DFT results

Sc₃AgN (space group Pm3̄m) by r²SCAN => bulk modulus B 113 GPa
Ga₂PSb (space group P4̄m2) by PET-OMAD-S (machine-learned potential) => bulk modulus B 61 GPa
TaWMoAl (space group F4̄3m) by GGA-PBEsol => bulk modulus B 225 GPa
wurtzite indium(III) nitride by GGA-PBEsol => bulk modulus B 135 GPa [observed: bulk modulus 126 GPa (powder)]